Computed values

compound & space group & case & method & remark & result & experimental value \\
\hline
tetragonal BaSrCa$_{4}$P$_{2}$Bi$_{2}$ & I4mm, tetragonal & - & PET-OMAD-S+D3(BJ) (machine-learned potential) & - & V/N 33.5 Å^3/atom & - \\
tetragonal TiAg$_{3}$ & P4/nmm, tetragonal & - & HSE06 hybrid DFT & - & D(E) averaged from about 0.2 eV below to about 0.2 eV above E$_{F}$ 0.272 states/eV per atom & - \\
Ag2SeSnTe3Zn & Cm & using the Ag2ZnSnSTe3 cell parameters & DFT (PBEsol) & - & optical reflectivity at a wavelength of 589 nm 30.09 %; RI at 589 nm 3.234; 589 nm extinction coefficient 0.760; RI at 193 nm 1.415; 193 nm extinction coefficient 2.167 & - \\
Ti2Sn & P63/mmc & +2.4% shear strain between [1-100] and [0001] & v2-sregTM & - & calculated E$_{g}$ 0.00 eV & - \\
tetragonal NpRh$_{2}$Ge$_{2}$ & I4/mmm, tetragonal & uniaxial strain ∥ [001]: +4.5% & HSE06 hybrid DFT & - & calculated E$_{g}$ 0.00 eV & - \\
Ba2SrTi3O9 & Cm & - & rigid-ion Morse (force field) & doubtful & V/N 12.6 Å^3/atom & - \\
rock-salt ZnO & Fm-3m & - & HSE06 hybrid DFT & - & calculated E$_{g}$ 2.71 eV & ZnO (hexagonal, P63mc): band gap = 3.35 eV \\
tetragonal WPd$_{2}$Pt & I4/mmm, tetragonal & - & WC & doubtful: it includes the strain energy of another functional's geometry & formation energy -0.16 eV per atom & - \\
Sr2CaMgCu4P4 & C2/m & - & PET-OMat-S (machine-learned potential) & - & V/N 18.9 Å^3/atom & - \\
monoclinic Ag$_{2}$MgGeSe$_{3}$Te & Cm, monoclinic & - & PET-OMat-S (machine-learned potential) & - & bulk elastic modulus 42 GPa & - \\
tetragonal Na$_{2}$Sc$_{2}$As$_{2}$O & I4/mmm, tetragonal & uniaxial strain ∥ [001]: +3.6% & HSE06 hybrid DFT & doubtful & calculated direct gap E$_{g}$,dir 0.281 eV & - \\
half-Heusler YNiSb & - & biaxial ε$_{∥}$ = +1.6%, (001) plane & SCAN & - & V/N 21.2 Å^3/atom & unstrained YNiSb (F-43m): volume = 20.96 Å³/atom (diffraction) \\
cubic TaIr$_{7}$ & Fm-3m, cubic & - & MS2 & - & D(E) averaged from about 0.2 eV below to about 0.2 eV above E$_{F}$ 0.782 states/eV per atom & - \\
rhombohedral cobalt sesquisulfide & R-3c, rhombohedral & - & MACE-MPA-0 (machine-learned potential) & - & V/N 14.2 Å^3/atom & - \\
orthorhombic Lu$_{2}$Cu$_{2}$SrPbS$_{6}$ & Amm2, orthorhombic & uniaxial strain ∥ [100]: +1.5% & HSE06 hybrid DFT & - & a 10.21 Å; unit-cell edge length b 3.891 Å; c-axis lattice parameter 12.92 Å; mass per unit volume 6.241 g/cc; ⟨d$_{NN}$⟩ 2.506 Å; shortest Sr nearest-neighbour distance 2.972 Å & - \\
orthorhombic Co$_{3}$Pt$_{2}$PdNi$_{2}$ & Pmmm, orthorhombic & - & DFT (PBEsol) & - & magnetic moment 1.01 μB per atom & - \\